At the DFT-PBEsol level, MgCd2HgS4 (P1) shows a lattice constant a of 4.118 Å, a lattice constant b of 7.084 Å, a lattice constant c of 7.840 Å, a density of 4.919 g/cm³ and a mean distance to the nearest neighbour of 2.491 Å.
According to DFT-PBE, LiBaB3S6 (Cc) (biaxially strained by +3% in the (001) plane) has a lattice constant a of 15.66 Å, a lattice constant b of 9.170 Å, a lattice constant c of 8.419 Å, a density of 2.342 g/cm³, a mean distance to the nearest neighbour of 1.998 Å and a shortest distance from B to its first shell of neighbours of 1.787 Å. Measurements on LiBaB3S6 (Cc) find a = 15.116, b = 8.824, c = 8.179 Å (diffraction, on the paper's own axes).
According to DFT-PBE, Nb2Fe3Ge (P63/mmc) has a lattice constant a of 4.871 Å and a lattice constant c of 8.010 Å.
At the DFT-PBEsol level, rhombohedral barium metatitanate (+1.5% [0001] uniaxial strain) shows a lattice constant a of 5.640 Å, a lattice constant c of 7.045 Å, a density of 5.985 g/cm³, a mean distance to the nearest neighbour of 2.062 Å, a shortest distance from Ba to its first shell of neighbours of 2.781 Å and a longest distance from Ba to its first shell of neighbours of 2.936 Å. Experimentally, unstrained BaTiO3 (R3m) has a = 5.655, c = 6.953 Å (diffraction). Experimentally, unstrained BaTiO3 (perovskite type) has a density of 6.039 g/cm³ (X-ray cell volume).
According to DFT-PBE, ordered Cd0.8Zn0.2Te (Imm2) has a lattice constant a of 4.611 Å, a lattice constant b of 23.10 Å, a lattice constant c of 6.533 Å, a density of 5.503 g/cm³ and a mean distance to the nearest neighbour of 2.790 Å.
At the DFT-r2SCAN level, ordered Hf0.375Zr0.625N (P-6m2) (+0.75% [0001] uniaxial strain) shows a lattice constant a of 3.162 Å, a lattice constant c of 22.01 Å, a density of 9.614 g/cm³, a mean distance to the nearest neighbour of 2.278 Å, a shortest distance from Hf to its first shell of neighbours of 2.264 Å and a longest distance from Hf to its first shell of neighbours of 2.269 Å.
According to DFT-PBEsol, InGaPAs (P3m1) (biaxially strained by -0.5% in the (11-20) plane) has a lattice constant a of 4.056 Å, a lattice constant c of 6.670 Å, a density of 5.052 g/cm³, a mean distance to the nearest neighbour of 2.423 Å, a shortest distance from As to its first shell of neighbours of 2.474 Å and a longest distance from As to its first shell of neighbours of 2.625 Å.
At the DFT (LDA) level, TiNbN2 (C2/m) shows a lattice constant a of 15.65 Å, a lattice constant b of 3.011 Å, a lattice constant c of 5.249 Å, a density of 7.203 g/cm³, a mean distance to the nearest neighbour of 2.115 Å and a β of the conventional cell of 109.3 °.
At the DFT-PBEsol level, α-nickel sulphide shows a lattice constant a of 3.406 Å, a lattice constant c of 5.078 Å, a density of 5.910 g/cm³, a mean distance to the nearest neighbour of 2.340 Å, a shortest distance from S to its first shell of neighbours of 2.340 Å and a longest distance from S to its first shell of neighbours of 2.340 Å. In the lab, NiS (P63/mmc) shows a = 3.439, c = 5.348 Å (NiAs type, form stable above 485 C) and a density of 5.5 g/cm³ (NiAs type).
At the DFT-r2SCAN level, Cu3Se2 (Cmm2) (biaxially strained by -3.6% in the (001) plane) shows a lattice constant a of 8.636 Å, a lattice constant b of 8.637 Å, a lattice constant c of 4.533 Å, a density of 6.848 g/cm³, a mean distance to the nearest neighbour of 2.439 Å and a shortest distance from Cu to its first shell of neighbours of 2.429 Å. In experiments on unstrained Cu3Se2 (umangite, tetragonal, P-421m), the density is 6.604 g/cm³ (298 K, natural mineral).
According to DFT-PBE, In2NiSn (P3m1) (P = 2 GPa) has a lattice constant a of 3.343 Å, a lattice constant c of 9.074 Å, a density of 7.697 g/cm³, a mean distance to the nearest neighbour of 2.798 Å, a shortest distance from In to its first shell of neighbours of 2.662 Å and a longest distance from In to its first shell of neighbours of 3.393 Å.
According to DFT (LDA), Fe2CoNiB2 (Fmm2) (biaxially strained by +2.25% in the (001) plane) has a lattice constant a of 4.191 Å, a lattice constant b of 6.997 Å, a lattice constant c of 6.907 Å, a density of 8.228 g/cm³, a mean distance to the nearest neighbour of 2.104 Å and a shortest distance from Fe to its first shell of neighbours of 2.102 Å.